formula; symmetry; system; measured; method; remark; result
In₂SeS; P-6m2, no. 187; -; -; HSE; -; "calculated max. energy gap near E_F 1.389 eV; calculated energy separation between the highest filled and lowest empty states 1.389 eV"
GaAl₄P₅; I-4, no. 82; germanium dopant on a phosphorus site (next to 4 Al), 1 in 15; -; DFT-LDA; -; "calculated max. energy gap near E_F 1.141 eV; calculated energy separation between the highest filled and lowest empty states 0.000 eV"
chalcopyrite CdGeAs2; I-42d; -; band gap = 0.53 eV; GGA-PBE; doubtful: the k-points may have missed a band edge, or a crossing of bands; "calculated max. energy gap near E_F 0.243 eV; calculated energy separation between the highest filled and lowest empty states 0.243 eV"
1T-HfS2; P-3m1; Sc substituting for Hf, under +3% of biaxial strain in the (0001) plane, 1 in 9; HfS2 (P-3m1): band gap = 1.96 eV (n-type); r2SCAN+rVV10; -; "calculated max. energy gap near E_F 1.333 eV; calculated energy separation between the highest filled and lowest empty states 0.000 eV"
Ge₃Si₃N₈; P-6, no. 174; -; -; GGA-PBEsol; -; "calculated max. energy gap near E_F 3.186 eV; calculated energy separation between the highest filled and lowest empty states 3.186 eV"
M'-type YTaO₄; -; neutral yttrium-on-tantalum antisite, 24-atom cell; YTaO4 (P2/c): optical gap = 5.1 eV (at an unstated temperature, from absorption and luminescence, on a powder); HSEsol; -; "calculated max. energy gap near E_F 5.277 eV; calculated energy separation between the highest filled and lowest empty states 0.296 eV"
hexagonal GeO₂; -; -; band gap = 6.6 eV (hexagonal, quartz type); PBE0@PBE; -; "calculated max. energy gap near E_F 5.826 eV; calculated energy separation between the highest filled and lowest empty states 5.826 eV"
Bi₂Te₃; R-3m, no. 166; -; band gap = 0.15 eV (0 K); PBE+D3(BJ); -; "calculated max. energy gap near E_F 0.263 eV; calculated energy separation between the highest filled and lowest empty states 0.263 eV"
GaAlN₂; P3m1, no. 156; neutral interstitial aluminum, 36-atom cell; -; HSE06@PBE; -; "calculated max. energy gap near E_F 1.610 eV; calculated energy separation between the highest filled and lowest empty states 0.976 eV; total magnetization of the cell 1 Bohr magnetons; largest on-site spin moment 0.154 Bohr magnetons"
t-Se; -; -; band gap = 1.74 eV; DFT-LDA; -; "calculated max. energy gap near E_F 0.779 eV; calculated energy separation between the highest filled and lowest empty states 0.779 eV"
SiGe; Pm, no. 6; neutral silicon-on-germanium antisite (site 3 of 4), 32-atom cell; Si0.5Ge0.5 (alloy, amorphous): optical gap = 1.43 eV (film, hydrogenated a-Si,Ge:H, about 50 at.% Ge, magnetron sputtered, Tauc plot); DFT-LDA; -; "calculated max. energy gap near E_F 0.341 eV; calculated energy separation between the highest filled and lowest empty states 0.341 eV"
GaAl₃O₆; R3, no. 146; -; GaAl3O6 (alloy, R-3c): band gap = 7.88 eV (film, XPS energy-loss onset); HSE; -; "calculated max. energy gap near E_F 6.728 eV; calculated energy separation between the highest filled and lowest empty states 6.728 eV"
InGaAlAs3; P3m1; neutral Al-on-In antisite, 24-atom cell; -; HSE; -; "calculated max. energy gap near E_F 0.940 eV; calculated energy separation between the highest filled and lowest empty states 0.940 eV"
HfZrTi₂O₈; Pm, no. 6; -; -; HSE; -; "calculated max. energy gap near E_F 4.313 eV; calculated energy separation between the highest filled and lowest empty states 4.313 eV"
Ga₇AlP₈; P3m1, no. 156; neutral aluminum-on-gallium antisite (site 6 of 7), 48-atom cell; -; HSE06@PBE; -; "calculated max. energy gap near E_F 2.136 eV; calculated energy separation between the highest filled and lowest empty states 2.136 eV"
Li₁₆Nb₂N₈O; R-3, no. 148; neutral vacant lithium site (next to 6 Li and 4 N), 27-atom cell; -; HSE; -; "calculated max. energy gap near E_F 3.745 eV; calculated energy separation between the highest filled and lowest empty states 0.000 eV; total magnetization of the cell 1 Bohr magnetons; largest on-site spin moment 0.206 Bohr magnetons"